Computed values

PBEsol run on Al1 Nb1 O4 (space group F4̄3m), on the lattice of GaNbO4 (remark: without LO-TO splitting) finished: maximum zone-center phonon frequency (no LO-TO splitting) = 953 cm⁻¹
PBEsol run on Ge2 Sn1 (space group P3̄m1) (remark: without LO-TO splitting) finished: maximum zone-center phonon frequency (no LO-TO splitting) = 262 cm⁻¹
r2SCAN run on As2 B4 P1 Sb1 (space group Pmm2) (remark: without LO-TO splitting) finished: maximum zone-center phonon frequency (no LO-TO splitting) = 732 cm⁻¹
r2SCAN run on Cu2CdPbS2Se2 (space group C2) (remark: without LO-TO splitting) finished: maximum zone-center phonon frequency (no LO-TO splitting) = 280 cm⁻¹
PBEsol run on BaTiMnAs2O (space group Pmmm) (remark: without LO-TO splitting) finished: maximum zone-center phonon frequency (no LO-TO splitting) = 487 cm⁻¹
r2SCAN run on ordered MgSe₀.₅Te₀.₅ (space group R3̄m), -0.5% uniaxial strain along [1-100] (remark: without LO-TO splitting) finished: maximum zone-center phonon frequency (no LO-TO splitting) = 309 cm⁻¹
PET-OMat-S (machine-learned potential) run on Sn1 Te4 Zn3 (space group I4̄2m) (remark: without LO-TO splitting) finished: maximum zone-center phonon frequency (no LO-TO splitting) = 168 cm⁻¹
PBEsol run on BaB2SnO6 (space group R-3), -1.5% biaxial strain in the (0001) plane, other dimensions held (remark: without LO-TO splitting) finished: maximum zone-center phonon frequency (no LO-TO splitting) = 1250 cm⁻¹
PBEsol run on Cu1 In1 (space group P6₃/mmc), at 5 GPa (remark: without LO-TO splitting) finished: maximum zone-center phonon frequency (no LO-TO splitting) = 277 cm⁻¹
HSE06 run on Be1 Hg3 S2 Se2 (space group Fmm2), -1% biaxial strain in the (001) plane (remark: without LO-TO splitting) finished: maximum zone-center phonon frequency (no LO-TO splitting) = 517 cm⁻¹
PBEsol run on Au1 Ca2 Pd1 (space group Fm3̄m), +0.5% biaxial strain in the (110) plane (remark: without LO-TO splitting) finished: maximum zone-center phonon frequency (no LO-TO splitting) = 215 cm⁻¹
HSE06 run on ordered AlP₀.₆₂₅Sb₀.₃₇₅ (space group Pm), +0.75% biaxial strain in the (010) plane (remark: without LO-TO splitting) finished: maximum zone-center phonon frequency (no LO-TO splitting) = 447 cm⁻¹
SevenNet-l3i5 (machine-learned potential) run on WGe2 (space group I4/mmm), -2% biaxial strain in the (001) plane (remark: without LO-TO splitting) finished: maximum zone-center phonon frequency (no LO-TO splitting) = 270 cm⁻¹
PET-OMat-S (machine-learned potential) run on LuAl2Si2 (space group P-3m1), +1.6% biaxial strain in the (0001) plane, other dimensions held (remark: without LO-TO splitting) finished: maximum zone-center phonon frequency (no LO-TO splitting) = 348 cm⁻¹
PBEsol run on C1 Ge3 Sn2 (space group P3m1), +2.4% biaxial strain in the (10-10) plane, other dimensions held (remark: without LO-TO splitting) finished: maximum zone-center phonon frequency (no LO-TO splitting) = 554 cm⁻¹
r2SCAN run on ZrSiO4 (space group I41/amd) (remark: without LO-TO splitting) finished: maximum zone-center phonon frequency (no LO-TO splitting) = 1014 cm⁻¹ [experiment: highest zone-centre phonon 1008 cm⁻¹ (zircon, tetragonal, Raman spectroscopy)]
r2SCAN run on Nb1 Pt2 (space group Immm) (remark: without LO-TO splitting) finished: maximum zone-center phonon frequency (no LO-TO splitting) = 194 cm⁻¹
PBEsol run on Mg1 Nb1 Zn2 (space group P4/mmm) (remark: without LO-TO splitting) finished: maximum zone-center phonon frequency (no LO-TO splitting) = 322 cm⁻¹
optPBE-vdW run on In1 Sn1 (space group P4/mmm) (remark: without LO-TO splitting) finished: maximum zone-center phonon frequency (no LO-TO splitting) = 82 cm⁻¹
PBEsol run on Cd1 Pb1 S3 Sn1 (space group P3m1), +0.75% biaxial strain in the (0001) plane (remark: without LO-TO splitting) finished: maximum zone-center phonon frequency (no LO-TO splitting) = 239 cm⁻¹
PET-OMAD-S (machine-learned potential) run on F1 La1 Te1 (space group P6̄m2) (remark: without LO-TO splitting) finished: maximum zone-center phonon frequency (no LO-TO splitting) = 263 cm⁻¹
HSE06 run on Al1 As4 Ga2 In1 (space group I4̄) (remark: without LO-TO splitting) finished: maximum zone-center phonon frequency (no LO-TO splitting) = 347 cm⁻¹
PET-OMAD-S (machine-learned potential) run on Cd1 Sc4 Sn4 Zn3 (space group Imm2) (remark: without LO-TO splitting) finished: maximum zone-center phonon frequency (no LO-TO splitting) = 235 cm⁻¹
MACE-MPA-0 (machine-learned potential) run on Pd1 Pt1 Rh1 Sc1 (space group Pmmm) (remark: without LO-TO splitting) finished: maximum zone-center phonon frequency (no LO-TO splitting) = 211 cm⁻¹
PBEsol run on Ca4SbAs (space group P4/mmm) (remark: without LO-TO splitting) finished: maximum zone-center phonon frequency (no LO-TO splitting) = 209 cm⁻¹
PBEsol run on Mg4 Pb1 Se2 Te3 (space group C2/m) (remark: without LO-TO splitting) finished: maximum zone-center phonon frequency (no LO-TO splitting) = 244 cm⁻¹
PBEsol run on Al3 In2 P4 Sb1 (space group R3m) (remark: without LO-TO splitting) finished: maximum zone-center phonon frequency (no LO-TO splitting) = 438 cm⁻¹
optB88-vdW run on Au1 Mg3 N1 (space group Pm3̄m) (remark: without LO-TO splitting) finished: maximum zone-center phonon frequency (no LO-TO splitting) = 523 cm⁻¹
SOGGA run on Ba3Mg2As4 (space group C2/m), at 1.5 GPa (remark: without LO-TO splitting) finished: maximum zone-center phonon frequency (no LO-TO splitting) = 279 cm⁻¹
PBEsol run on Hf1 O2 (space group P4₂/nmc), -1.2% biaxial strain in the (001) plane (remark: without LO-TO splitting) finished: maximum zone-center phonon frequency (no LO-TO splitting) = 700 cm⁻¹ [experiment: unstrained Hf1 O2 (P21/c): highest zone-centre phonon 773 cm⁻¹ (Raman scattering)]
LDA run on NaAuF6 (space group R-3m), at 1.5 GPa (remark: without LO-TO splitting) finished: maximum zone-center phonon frequency (no LO-TO splitting) = 637 cm⁻¹
GFN1-xTB (tight binding) run on A15 W, +0.75% biaxial strain in the (001) plane (remark: without LO-TO splitting) finished: maximum zone-center phonon frequency (no LO-TO splitting) = 379 cm⁻¹